Calculated properties

Within PBE, In4NP3 (R3m) (-3% uniaxial strain along [1-100]) is found to have a volume of 23 A^3/atom. When unstrained Ge (Fd-3m) is measured, the volume is 22.64 Å³/atom (298 K, diffraction). Within GFN1-xTB (tight binding), Ge (Ia-3) (+1.5% biaxial strain in the (110) plane) is found to have a volume of 23 A^3/atom. Measurements on Fe2O3 (C2/c) find a volume of 10.07 Å³/atom (293 K, diffraction). Within LDA, Fe2O3 (R-3c) is found to have a volume of 8 A^3/atom. Within r2SCAN, Si2C3 (I-4m2) (+2.4% uniaxial strain along [001]) is found to have a volume of 10 A^3/atom. CaFe9Si2 (I41/amd) was studied in PBE, where its volume equals 13 A^3/atom. HfPtTe4 (P2/m) was studied in r2SCAN+D3(BJ), where its volume equals 29 A^3/atom. Within MACE-MPA-0 (machine-learned potential), HgZnC2O6 (R-3) is found to have a volume of 11 A^3/atom. ScZn2Se3F (P-6m2) was studied in PBEsol, where its volume equals 17 A^3/atom.